- sylvite (potassium chloride): r2SCANh isotropic shear modulus 10.5 GPa, isotropic Young's modulus 26.6 GPa, isotropic Poisson's ratio 0.269, elastic constant C11 45.9 GPa, elastic constant C12 5.8 GPa, elastic constant C13 5.8 GPa [experimental value: shear modulus = 10.2 GPa (polycrystal, 99% dense), Young's modulus = 24.25 GPa (NaCl structure, polycrystal, 298 K, Voigt-Reuss-Hill average of single-crystal constants, from single-crystal elastic constants), Poisson's ratio = 0.279 (295 K, Voigt-Reuss-Hill average of measured elastic constants), C11 = 39.8 GPa (rock-salt, single crystal, 293 K), C12 = 6.9 GPa (295 K)]
- zinc-blende CdS (space group F-43m): revPBE isotropic shear modulus 17.5 GPa, isotropic Young's modulus 46.9 GPa, isotropic Poisson's ratio 0.339, elastic constant C11 62.0 GPa, elastic constant C12 42.0 GPa, elastic constant C13 42.0 GPa [experimental value: CdS (P63mc): shear modulus = 15 GPa, Young's modulus = 45 GPa, Poisson's ratio = 0.38]
- rock-salt hafnium nitride (space group Fm$\bar{3}$m): MS2 isotropic shear modulus 163 GPa, isotropic Young's modulus 413 GPa, isotropic Poisson's ratio 0.267, elastic constant C11 646 GPa, elastic constant C12 121 GPa, elastic constant C13 121 GPa [experimental value: shear modulus = 202 GPa (cubic), Young's modulus = 498 GPa (rock salt, orientation average from single-crystal elastic constants), Poisson's ratio = 0.25 (cubic), C11 = 679 GPa (295 K, neutron scattering), C12 = 119 GPa (295 K, neutron scattering)]
- GdFeO3 (space group Pnma): rev-vdW-DF2 isotropic shear modulus 71.8 GPa, isotropic Young's modulus 189 GPa, isotropic Poisson's ratio 0.319, elastic constant C11 262 GPa, elastic constant C12 142 GPa, elastic constant C13 133 GPa
- fcc iridium (space group Fm$\bar{3}$m): OFR2 isotropic shear modulus 236 GPa, isotropic Young's modulus 588 GPa, isotropic Poisson's ratio 0.245, elastic constant C11 636 GPa, elastic constant C12 258 GPa, elastic constant C13 258 GPa [experimental value: shear modulus = 210 GPa (fcc, 293 K), Young's modulus = 530 GPa, Poisson's ratio = 0.26, C11 = 580 GPa (fcc, 298 K), C12 = 242 GPa (single crystal, 300 K)]
- 2H-molybdenum diselenide: revTPSS isotropic shear modulus 28.7 GPa, isotropic Young's modulus 66.7 GPa, isotropic Poisson's ratio 0.161, elastic constant C11 179 GPa, elastic constant C12 37.2 GPa, elastic constant C13 3.2 GPa [experimental value: C11 = 191 GPa (single crystal, micro-Brillouin light scattering), C12 = 49 GPa (single crystal, micro-Brillouin light scattering)]
- karrooite (magnesium dititanate) (space group Cmcm): r2SCAN+D3 isotropic shear modulus 79.9 GPa, isotropic Young's modulus 209 GPa, isotropic Poisson's ratio 0.308, elastic constant C11 339 GPa, elastic constant C12 162 GPa, elastic constant C13 114 GPa [experimental value: Young's modulus = 250 GPa (298 K)]
- Fe2SiO4 (space group Pnma): r2SCAN+rVV10 isotropic shear modulus 49.1 GPa, isotropic Young's modulus 132 GPa, isotropic Poisson's ratio 0.348, elastic constant C11 168 GPa, elastic constant C12 98.5 GPa, elastic constant C13 114 GPa [experimental value: shear modulus = 51.2 GPa (fayalite (olivine), single crystal, Brillouin spectroscopy), Young's modulus = 141 GPa (296 K, from the bulk modulus and Poisson's ratio measured by Chung), Poisson's ratio = 0.336 (300 K, isotropic, derived from measured elastic moduli)]
- B1 rubidium chloride: revTPSS isotropic shear modulus 7.56 GPa, isotropic Young's modulus 19.2 GPa, isotropic Poisson's ratio 0.269, elastic constant C11 31.5 GPa, elastic constant C12 5.1 GPa, elastic constant C13 5.1 GPa [experimental value: shear modulus = 7.5 GPa (cubic, 293 K, polycrystalline average calculated from single-crystal elastic data), Young's modulus = 19.73 GPa (NaCl structure, polycrystal, 298 K, Voigt-Reuss-Hill average of single-crystal constants, from single-crystal elastic constants), Poisson's ratio = 0.298 (NaCl structure, polycrystal, 298 K, Voigt-Reuss-Hill average of single-crystal constants, from single-crystal elastic constants), C11 = 36.34 GPa (NaCl structure, single crystal, 298 K, adiabatic, ultrasonic), C12 = 6.3 GPa (295 K)]
- rock-salt cesium hydride: revPBE isotropic shear modulus 5.99 GPa, isotropic Young's modulus 14.2 GPa, isotropic Poisson's ratio 0.187, elastic constant C11 15.7 GPa, elastic constant C12 3.5 GPa, elastic constant C13 3.5 GPa
- zircon-type thulium phosphate: AM05 isotropic shear modulus 70.8 GPa, isotropic Young's modulus 184 GPa, isotropic Poisson's ratio 0.298, elastic constant C11 280 GPa, elastic constant C12 31.1 GPa, elastic constant C13 101 GPa [experimental value: Young's modulus = 162 GPa (polycrystal, 98% dense), Poisson's ratio = 0.303 (polycrystal, 98% dense)]
- chalcopyrite copper gallium diselenide (space group I$\bar{4}$2d): LAK isotropic shear modulus 33.8 GPa, isotropic Young's modulus 86.2 GPa, isotropic Poisson's ratio 0.276, elastic constant C11 92.8 GPa, elastic constant C12 48.1 GPa, elastic constant C13 51.0 GPa